Task: estimate the DFT (PBEsol) result for molybdenum monophosphide [No. 109].
Answer: volume per atom 14.2 Å^3/atom
Measurements on MoP (P-6m2) find a volume of 14.35 Å³/atom (diffraction).

Q: What does DFT (PBEsol) give for a two-dimensional structure of chromium(III) oxide chloride?
A: The ionization energy is 5.53 eV.

Task: estimate the DFT (PBEsol) result for CPb3 [No. 115].
Answer: density 9.781 g/cm^3, mean NN distance 2.538 Å, lattice parameter a 3.562 Å, lattice constant c 8.479 Å and average Pb-site bond length (first coordination sphere) 2.808 Å

Task: estimate the PET-OMAD-S (machine-learned potential) result for Sn2SiGe3 [No. 156] (under biaxial strain of -1.5% in the (0001) plane).
Answer: volume per atom 25.4 Å^3/atom

Q: What does DFT (PBEsol) give for Hf2Zr4C3N3 [No. 8] (using the Hf2Ti4C3N3 cell parameters)?
A: The DOS near EF (about ±0.4 eV) is 0.226 states/eV per atom.

Task: estimate the r2SCAN meta-GGA result for CaBe2Ge2-type ThNi2P2 (under biaxial strain of +2.25% in the (100) plane).
Answer: DOS near EF (about ±0.2 eV) 0.415 states/eV per atom, E_strained − E_unstrained 11.12 meV atom⁻¹ and average in-plane stress (tensile positive) 5.102 GPa

Task: estimate the r2SCAN+rVV10 result for BaSrHf2O6 [No. 123] (+3% equibiaxial strain in (001), other strain components zero).
Answer: E_strained − E_unstrained 31.79 meV atom⁻¹ and average in-plane stress (tensile positive) 11.49 GPa

Q: What does PET-OMat-S (machine-learned potential) give for a sheet of HfTiSe4 (remark: without LO-TO splitting)?
A: The highest phonon wavenumber at q = 0 (without LO–TO splitting) is 264 cm^-1.

Task: estimate the DFT (PBE) result for In3Sc3B2N8 [No. 156] (using the In3Ga3B2N8 cell parameters).
Answer: mean NN distance 1.870 Å and mean Sc-site bond distance (CN = 4) 2.017 Å

Q: What does WC give for ordered In0.5Ga0.5 [No. 119]?
A: The DOS near EF (about ±0.2 eV) is 0.515 states/eV per atom and the mean Fermi speed is 12.70 10⁵ m/s.

Task: estimate the PET-OMAD-S+D3(BJ) (machine-learned potential) result for BiCu3S3 [R-3] (+1.6% biaxial strain in the (0001) plane, other dimensions held).
Answer: E_strained − E_unstrained 4.592 meV atom⁻¹ and average in-plane stress (tensile positive) 2.606 GPa

Q: What does optB86b-vdW give for In4Ga2P3As3 [No. 8] (under biaxial strain of -1% in the (001) plane) (remark: doubtful: the gap is so narrow that the bands may be inverted)?
A: The directionally averaged hole effective mass (harmonic mean) is 0.065 m0.

Task: estimate the DFT (PBE) result for γ-trisilicon tetranitride.
Answer: directionally averaged hole effective mass (harmonic mean) 0.811 m0

Task: estimate the DFT (PBEsol) result for TaNbO4 [Cmmm] (at 6 GPa).
Answer: distance from O to its farthest first-shell neighbor 2.059 Å and ΔV/V0 -2.165 %

Q: What does DFT (PBEsol) give for K2SbNbO6 [No. 123] (at 10 GPa)?
A: The lattice parameter a is 3.920 Å, the lattice constant c is 7.807 Å, the density is 5.384 g/cm^3 and the mean NN distance is 2.117 Å.

Task: estimate the DFT-LDA result for Ru2Si [No. 194] (at 3 GPa).
Answer: computed Eg 0.00 eV

Q: What does DFT (PBE) give for AuCuSnBi [No. 156] (remark: without LO-TO splitting)?
A: The highest phonon wavenumber at q = 0 (without LO–TO splitting) is 179 cm^-1.

Q: What does SevenNet-0 (machine-learned potential) give for SrCo2ZrO6 [No. 123]?
A: The C44 is 54.43 GPa.

Q: What does rev-vdW-DF2 give for CrNbS2Se2 [No. 10] (+1.2% [010] uniaxial strain)?
A: The magnetic moment is 0.42 μ_B/atom.

Task: estimate the rSCAN result for Ge3As4 [No. 220] (remark: doubtful: it includes the strain energy of another functional's geometry).
Answer: ΔE relative to P63/m -44.21 meV atom⁻¹

Task: estimate the DFT (PBE) result for AlNi [No. 156].
Answer: volume per atom 12.9 Å^3/atom
When AlNi (Pm-3m) is measured, the volume is 11.96 Å³/atom (diffraction).

Task: estimate the DFT (PBEsol) result for Mg4Ir10CoNiB4 [No. 83] (under biaxial strain of -1.2% in the (001) plane).
Answer: volume per atom 12.3 Å^3/atom

Task: estimate the PBE+D3(BJ) result for ZrTiS4 [P-3m1] (+3% biaxial strain in the (0001) plane).
Answer: volume per atom 20.8 Å^3/atom

Q: What does CHGNet 0.3.0 (machine-learned potential) give for aluminium arsenide (under biaxial strain of -1% in the (001) plane)?
A: The volume per atom is 23.4 Å^3/atom.
Measurements on unstrained AlAs (F-43m) find a volume of 22.67 Å³/atom (diffraction).